compound & space group & case & theory & remark & result & measured \\
\hline
NaNdS2 & #166 & (0001) plane strained biaxially by +0.5% & PET-OMat-S+D3(BJ) (machine-learned potential) & - & lowest optical phonon at the zone centre (negative if imaginary) 120.8 cm⁻¹ & - \\
ordered Mg0.25Hg0.75S & #38 & - & PET-MAD-S 1.6 (machine-learned potential) & - & lowest optical phonon at the zone centre (negative if imaginary) 12.80 cm⁻¹ & - \\
WC-type TaAs & - & - & DFT (PBE) & - & lowest optical phonon at the zone centre (negative if imaginary) 237.9 cm⁻¹ & - \\
Pt3Pd2Ni3Si4 & #6 & - & MACE-MPA-0 (machine-learned potential) & - & lowest optical phonon at the zone centre (negative if imaginary) 50.73 cm⁻¹ & - \\
Li2Ba2Cd3Sn3 & #8 & - & PET-OMAD-S (machine-learned potential) & - & lowest optical phonon at the zone centre (negative if imaginary) 47.27 cm⁻¹ & - \\
TaMoO4 & #14 & - & MACE-MPA-0 (machine-learned potential) & - & lowest optical phonon at the zone centre (negative if imaginary) -53.51 cm⁻¹ & - \\
ordered Na2S0.5Se0.5 & #123 & (001) plane strained biaxially by -2% & PET-MAD-S 1.6 (machine-learned potential) & - & lowest optical phonon at the zone centre (negative if imaginary) 120.7 cm⁻¹ & - \\
ordered Ga0.5Al0.5N & #156 & - & DFT (PBE) & - & lowest optical phonon at the zone centre (negative if imaginary) 116.6 cm⁻¹; mean electronic relative permittivity 5.170; long-wavelength refractive index (mean over directions) 2.274; birefringence (extraordinary less ordinary index) 0.040 & Ga0.5Al0.5N (alloy, P63mc): electronic permittivity 4.4 (film, in the basal plane, infrared ellipsometry) \\
HfPdSi2 & #51 & - & SevenNet-l3i5 (machine-learned potential) & - & lowest optical phonon at the zone centre (negative if imaginary) 59.49 cm⁻¹ & - \\
Sc2AlN3 & #139 & uniaxial strain ∥ [110]: +2% & SevenNet-0+D3(BJ) (machine-learned potential) & - & lowest optical phonon at the zone centre (negative if imaginary) -153.3 cm⁻¹ & - \\
InAl2P2As & #44 & - & PET-MAD-S 1.6 (machine-learned potential) & - & lowest optical phonon at the zone centre (negative if imaginary) 74.83 cm⁻¹ & - \\
Zn2TiSnO6 & #12 & - & DFT (PBE) & - & lowest optical phonon at the zone centre (negative if imaginary) -191.6 cm⁻¹ & - \\
TlGaBiI & #186 & - & PET-OMAD-S (machine-learned potential) & - & lowest optical phonon at the zone centre (negative if imaginary) 18.19 cm⁻¹ & - \\
rutile TiO2 & - & (110) plane strained biaxially by +3% & DFT-LDA & - & lowest optical phonon at the zone centre (negative if imaginary) -213.6 cm⁻¹; mean electronic relative permittivity 8.261; long-wavelength refractive index (mean over directions) 2.874 & unstrained TiO2 (rutile, P42/mnm): electronic permittivity 7.3 (square of refractive index), refractive index 2.7 (in air) \\
MoSn2 & #180 & - & SevenNet-l3i5 (machine-learned potential) & doubtful: it relaxed to a cell whose proportions differ from the given one's by over 8% & lowest optical phonon at the zone centre (negative if imaginary) -89.37 cm⁻¹ & - \\
Cs4CrPtF12 & R-3m & - & PET-OMat-S (machine-learned potential) & - & lowest optical phonon at the zone centre (negative if imaginary) 26.39 cm⁻¹ & - \\